DFT results

tetragonal Hf$_4$GeAs (space group No. 124) by r2SCAN meta-GGA -> unsigned quadrupole coupling constant (QCC) of Ge 59.4 MHz, highest Ge NQR frequency 9.90 MHz, zz component of the As electric-field-gradient tensor in its principal axis system 16.3 ×10²¹ V/m², electric field gradient asymmetry η at the arsenic nucleus 0.00, unsigned quadrupole coupling constant (QCC) of As 122 MHz, highest As NQR frequency 61.1 MHz
FeNi2InN (space group P4/mmm) by r2SCAN meta-GGA -> unsigned quadrupole coupling constant (QCC) of N 0.723 MHz, highest N NQR frequency 0.542 MHz
hexagonal Sc$_3$Ru$_2$RhAl$_3$ (space group No. 189) by r2SCAN meta-GGA -> unsigned quadrupole coupling constant (QCC) of Al 3.20 MHz, highest Al NQR frequency 0.957 MHz
triclinic KOsONBr$_5$ (space group No. 2) by r2SCAN+rVV10 -> unsigned quadrupole coupling constant (QCC) of O 5.11 MHz, highest O NQR frequency 1.53 MHz, zz component of the N electric-field-gradient tensor in its principal axis system -2.76 ×10²¹ V/m², electric field gradient asymmetry η at the nitrogen nucleus 0.04, unsigned quadrupole coupling constant (QCC) of N 1.37 MHz, highest N NQR frequency 1.04 MHz
CaNi2Sb2 (space group C2/m) by r2SCAN meta-GGA -> unsigned quadrupole coupling constant (QCC) of Ni 8.37 MHz, highest Ni NQR frequency 4.19 MHz, zz component of the Sb electric-field-gradient tensor in its principal axis system 23.7 ×10²¹ V/m², electric field gradient asymmetry η at the antimony nucleus 0.03, unsigned quadrupole coupling constant (QCC) of Sb 311 MHz, highest Sb NQR frequency 93.3 MHz
trigonal ZrCrAs$_2$ (space group No. 164) by r2SCAN meta-GGA -> unsigned quadrupole coupling constant (QCC) of Cr 5.44 MHz, highest Cr NQR frequency 2.72 MHz, zz component of the As electric-field-gradient tensor in its principal axis system 1.13 ×10²¹ V/m², electric field gradient asymmetry η at the arsenic nucleus 0.00, unsigned quadrupole coupling constant (QCC) of As 8.50 MHz, highest As NQR frequency 4.25 MHz
orthorhombic ScPtCu$_2$ (space group No. 59) by r2SCAN meta-GGA -> unsigned quadrupole coupling constant (QCC) of Cu 9.44 MHz, highest Cu NQR frequency 4.80 MHz
ScAg8Zn4 (space group I4/mmm) by r2SCAN meta-GGA -> unsigned quadrupole coupling constant (QCC) of Zn 6.68 MHz, highest Zn NQR frequency 1.99 MHz
tetragonal Ru$_2$MnGa (space group No. 123) by r2SCAN meta-GGA -> unsigned quadrupole coupling constant (QCC) of Mn 4.83 MHz, highest Mn NQR frequency 1.45 MHz, zz component of the Ga electric-field-gradient tensor in its principal axis system 1.96 ×10²¹ V/m², electric field gradient asymmetry η at the gallium nucleus 0.00, unsigned quadrupole coupling constant (QCC) of Ga 8.12 MHz, highest Ga NQR frequency 4.06 MHz
rhombohedral MnCo$_2$Zn$_2$ (space group No. 166) by r2SCAN meta-GGA -> unsigned quadrupole coupling constant (QCC) of Co 23.5 MHz, highest Co NQR frequency 5.04 MHz, zz component of the Zn electric-field-gradient tensor in its principal axis system -0.05 ×10²¹ V/m², electric field gradient asymmetry η at the zinc nucleus 0.00, unsigned quadrupole coupling constant (QCC) of Zn 0.151 MHz, highest Zn NQR frequency 0.045 MHz
tetragonal NbGe$_2$ (space group No. 139) by r2SCAN meta-GGA -> unsigned quadrupole coupling constant (QCC) of Ge 2.44 MHz, highest Ge NQR frequency 0.407 MHz
monoclinic Hg$_2$GaBr (space group No. 11) by r2SCAN+rVV10 -> unsigned quadrupole coupling constant (QCC) of Br 15.2 MHz, highest Br NQR frequency 7.89 MHz
La2Ni4AlP3 (space group P-4m2) by r2SCAN meta-GGA -> unsigned quadrupole coupling constant (QCC) of Al 12.1 MHz, highest Al NQR frequency 3.62 MHz
monoclinic KInP$_2$O$_7$ (space group No. 14) by r2SCAN meta-GGA -> unsigned quadrupole coupling constant (QCC) of In 56.8 MHz, highest In NQR frequency 9.40 MHz
Ca2GaNbO6 (space group C2/m) by r2SCAN meta-GGA -> unsigned quadrupole coupling constant (QCC) of Ga 4.08 MHz, highest Ga NQR frequency 2.31 MHz, zz component of the Nb electric-field-gradient tensor in its principal axis system 1.82 ×10²¹ V/m², electric field gradient asymmetry η at the niobium nucleus 0.87, unsigned quadrupole coupling constant (QCC) of Nb 14.1 MHz, highest Nb NQR frequency 2.20 MHz
trigonal ordered Rb$_{1.5}$K$_{0.5}$RuO$_4$ (space group No. 164) by r2SCAN meta-GGA -> unsigned quadrupole coupling constant (QCC) of Ru 8.94 MHz, highest Ru NQR frequency 2.68 MHz
tetragonal La$_2$MgAg$_3$Ga$_4$ (space group No. 115) by r2SCAN meta-GGA -> unsigned quadrupole coupling constant (QCC) of Mg 3.56 MHz, highest Mg NQR frequency 1.07 MHz
Cs2SrYbSb2 (space group P-4m2) by r2SCAN+rVV10 -> unsigned quadrupole coupling constant (QCC) of Sr 24.3 MHz, highest Sr NQR frequency 4.05 MHz, zz component of the Sb electric-field-gradient tensor in its principal axis system -6.88 ×10²¹ V/m², electric field gradient asymmetry η at the antimony nucleus 0.12, unsigned quadrupole coupling constant (QCC) of Sb 90.4 MHz, highest Sb NQR frequency 27.0 MHz
N-phase NaNbO$_3$ by r2SCAN meta-GGA -> unsigned quadrupole coupling constant (QCC) of Nb 23.5 MHz, highest Nb NQR frequency 3.92 MHz, zz component of the O electric-field-gradient tensor in its principal axis system 1.73 ×10²¹ V/m², electric field gradient asymmetry η at the oxygen nucleus 0.51, unsigned quadrupole coupling constant (QCC) of O 1.07 MHz, highest O NQR frequency 0.306 MHz; vs measured: NaNbO3 (Pmc21): quadrupole coupling 20.3 MHz (for Nb, for ⁹³Nb, by nuclear magnetic resonance)
monoclinic Ti$_8$AlSb$_2$ (space group No. 12) by r2SCAN meta-GGA -> unsigned quadrupole coupling constant (QCC) of Sb 78.9 MHz, highest Sb NQR frequency 23.5 MHz
Mg3Ga2Al3 (space group P63/mmc) by r2SCAN meta-GGA -> unsigned quadrupole coupling constant (QCC) of Al 2.72 MHz, highest Al NQR frequency 0.781 MHz
tetragonal Sc$_3$In$_2$Al (space group No. 123) by r2SCAN meta-GGA -> unsigned quadrupole coupling constant (QCC) of Al 9.13 MHz, highest Al NQR frequency 2.74 MHz
lacroixite (NaAl(PO$_4$)F) by r2SCAN meta-GGA -> unsigned quadrupole coupling constant (QCC) of Al 4.82 MHz, highest Al NQR frequency 1.35 MHz, zz component of the P electric-field-gradient tensor in its principal axis system -0.65 ×10²¹ V/m², electric field gradient asymmetry η at the phosphorus nucleus 0.93, zz component of the F electric-field-gradient tensor in its principal axis system 10.3 ×10²¹ V/m², electric field gradient asymmetry η at the fluorine nucleus 0.32
CsCuCdO2 (space group P2/c) by r2SCAN meta-GGA -> unsigned quadrupole coupling constant (QCC) of O 1.24 MHz, highest O NQR frequency 0.335 MHz
monoclinic MgMnScS$_4$ (space group No. 15) by r2SCAN meta-GGA -> unsigned quadrupole coupling constant (QCC) of Mn 5.23 MHz, highest Mn NQR frequency 1.41 MHz, zz component of the Sc electric-field-gradient tensor in its principal axis system -1.44 ×10²¹ V/m², electric field gradient asymmetry η at the scandium nucleus 0.84, unsigned quadrupole coupling constant (QCC) of Sc 7.64 MHz, highest Sc NQR frequency 1.51 MHz
tetragonal Sc$_6$InBi (space group No. 123) by r2SCAN meta-GGA -> unsigned quadrupole coupling constant (QCC) of Bi 14.7 MHz, highest Bi NQR frequency 2.44 MHz
Cr6RuSi (space group Pm-3) by r2SCAN meta-GGA -> unsigned quadrupole coupling constant (QCC) of Ru 61.6 MHz, highest Ru NQR frequency 18.5 MHz, zz component of the Si electric-field-gradient tensor in its principal axis system 0.60 ×10²¹ V/m², electric field gradient asymmetry η at the silicon nucleus 0.00
K4Li2TiGe4O13 (space group P4nc) by r2SCAN meta-GGA -> unsigned quadrupole coupling constant (QCC) of Li 0.074 MHz, highest Li NQR frequency 0.042 MHz, zz component of the Ti electric-field-gradient tensor in its principal axis system 0.93 ×10²¹ V/m², electric field gradient asymmetry η at the titanium nucleus 0.00, unsigned quadrupole coupling constant (QCC) of Ti 5.57 MHz, highest Ti NQR frequency 1.19 MHz
triclinic NaCrGe$_2$Cl$_8$ (space group No. 2) by r2SCAN+U+rVV10 -> unsigned quadrupole coupling constant (QCC) of Cr 11.2 MHz, highest Cr NQR frequency 5.68 MHz, zz component of the Ge electric-field-gradient tensor in its principal axis system -12.6 ×10²¹ V/m², electric field gradient asymmetry η at the germanium nucleus 0.05, unsigned quadrupole coupling constant (QCC) of Ge 59.5 MHz, highest Ge NQR frequency 9.91 MHz
tetragonal HfTiZnIn (space group No. 99) by r2SCAN meta-GGA -> unsigned quadrupole coupling constant (QCC) of Ti 5.04 MHz, highest Ti NQR frequency 1.08 MHz, zz component of the Zn electric-field-gradient tensor in its principal axis system -5.18 ×10²¹ V/m², electric field gradient asymmetry η at the zinc nucleus 0.00, unsigned quadrupole coupling constant (QCC) of Zn 15.3 MHz, highest Zn NQR frequency 4.59 MHz
orthorhombic Cs$_2$LiNd(BO$_3$)$_2$ (space group No. 57) by r2SCAN meta-GGA -> unsigned quadrupole coupling constant (QCC) of Li 0.112 MHz, highest Li NQR frequency 0.059 MHz
tetragonal BaAu$_4$In$_4$ (space group No. 137) by r2SCAN meta-GGA -> unsigned quadrupole coupling constant (QCC) of In 70.5 MHz, highest In NQR frequency 11.7 MHz